Simulation summary

crystal; symmetry; experiment; theory; remark; heat of formation [eV/atom]
trigonal ordered CdSe₀.₆₂₅Te₀.₃₇₅; #156; -; r²SCAN+D3(BJ); doubtful: it includes the strain energy of another functional's geometry; -0.63
hexagonal Ca₂AgCuAs₂; #187; -; AM05; -; -0.74
rhombohedral La₂PtAu; #160; -; LDA+SOC; -; -0.84
Na2NiO2; R-3m; -; vdW-DF-cx; doubtful: it includes the strain energy of another functional's geometry; -0.96
tetragonal Sr₂Zn₂OSe₂F₂; #139; -; r²SCAN+D4; -; -2.41
tetragonal SrAg₂Se₂; #139; -; r2SCAN; -; -0.95
trigonal lithium indium oxide; #156; -; RPA@r²SCAN; doubtful: it includes the strain energy of another functional's geometry; -1.97
TiNbVBi; I4/mmm; -; OFR2; -; 0.05
VMo5Al2; P-4m2; -; LDA+SOC; doubtful: it includes the strain energy of another functional's geometry; -0.25
trigonal Ta₂ZrSi₂C₅; #156; -; r2SCAN; -; -0.11
monoclinic Ba₃SrZn₂Bi₂Sb₂; #6; -; r²SCAN+SOC; -; -0.95
tetragonal Pt₅Cu₄; #139; -; r2SCAN; -; -0.12
MoZn; P21/m; -; r²SCAN-L; doubtful: it includes the strain energy of another functional's geometry; 0.06
hexagonal LaNi₃Cu₂; #191; formation enthalpy -128.3 kJ/mol (298 K); LDA; doubtful: it includes the strain energy of another functional's geometry; -0.23
tetragonal AlZr; #129; AlZr (Cmcm): formation enthalpy -106 kJ/mol (Knudsen effusion); vdW-DF-cx; doubtful: it includes the strain energy of another functional's geometry; -0.23
monoclinic NaBaBO₃; #12; -; HSE06; doubtful: it includes the strain energy of another functional's geometry; -2.60